Calculated properties

When Mo2Se3Te (space group P3m1, no. 156) (uniaxial [0001] strain of +1.5%, laterally clamped) is calculated with PBE+D3(BJ), the frequency of the lowest Γ-point optical mode (negative values denote imaginary frequencies) is 28.05 1/cm.

When Ni3Co3FeGe (space group P4mm, no. 99) is calculated with PET-OMat-S (machine-learned potential), the formation energy is -0.1 eV per atom.

We ran r2SCAN on Mo5W3N8 (space group P-6m2, no. 187) (P = 20 GPa) and found that its a-axis length is 2.800 Å, its c is 22.67 Å, its mass density is 12.34 g/cm³, its average nearest-neighbor distance is 2.129 Å, its minimum first-shell distance around Mo is 2.108 Å and its largest Mo–ligand distance in the first coordination shell is 2.178 Å.

When MnCu3 (space group Pmmm, no. 47) (+3% biaxial strain parallel to (001)) is calculated with PBEsol, the net magnetization is 0.0 μB/atom.

We ran PBEsol on AlNb6As (space group Pm-3, no. 200) (in the Nb6AlSb lattice) and found that its average nearest-neighbor distance is 2.659 Å and its ⟨d_NN⟩ (As site, 12-fold coordination) is 2.898 Å.

We ran rev-vdW-DF2 on Ba2ScNbO6 (space group Pmm2) (+1.2% biaxial strain in the (010) plane) and found that its electron band mass is 1.01 m₀.

When wurtzite CdS ((10-10) in-plane biaxial strain of +2%, no out-of-plane cell relaxation) is calculated with SevenNet-l3i5+D3(BJ) (machine-learned potential) (remark: without LO-TO splitting), the top zone-centre optical mode is 271 1/cm. Experiment gives CdS (F-43m) a highest zone-centre phonon of 246 cm⁻¹ (film, 4.1 nm, 100 K, in situ resonant Raman).

We ran PBE+D3(BJ) on ZnMg2Cl6 (space group C2/m, no. 12) (remark: without LO-TO splitting) and found that its top zone-centre optical mode is 327 1/cm.

When ScCsI4 (space group Cmmm, no. 65) is calculated with PET-MAD-S 1.6 (machine-learned potential) (remark: without LO-TO splitting), the top zone-centre optical mode is 240 1/cm.

When Ni2SiGe (space group Pmc21, no. 26) ([010] axis strained uniaxially by -1.5%) is calculated with PBE, the largest Ge–ligand distance in the first coordination shell is 2.453 Å and the mean transverse strain ε_trans is 0.445 %.

When Co9Cu5 (space group P3m1) (-2.4% biaxial strain in the (0001) plane) is calculated with MEAM (force field), the mean atomic volume is 11 Å³ per atom.

When Mo4S4Se3Te (space group P3m1, no. 156) (+0.75% biaxial strain parallel to (0001)) is calculated with GFN1-xTB (tight binding) (remark: doubtful: it relaxed to a cell whose proportions differ from the given one's by over 8%), the strain energy is 1.066 meV atom⁻¹ and the direction-averaged in-plane stress σ_ip (positive for tension) is 1.179 GPa.

When Ni6FeMn (space group P4/mmm, no. 123) is calculated with MACE-MPA-0 (machine-learned potential), the frequency of the lowest Γ-point optical mode (negative values denote imaginary frequencies) is 149.0 1/cm.

We ran HSE06@PBE on NbPb2InO6 (space group P4/mmm, no. 123) and found that its calculated VBM–CBM gap is 2.8 eV.

We ran rev-vdW-DF2 on WTaTe4 (space group P-6m2, no. 187) (-3% biaxial strain parallel to (0001)) (remark: doubtful) and found that its strain energy is 23.10 meV atom⁻¹.

When Al4Ag (space group P-6m2, no. 187) (-1% biaxial strain parallel to (11-20)) is calculated with PBEsol, the perpendicular strain ε_⊥ along the (11-20) normal is 0.969 %.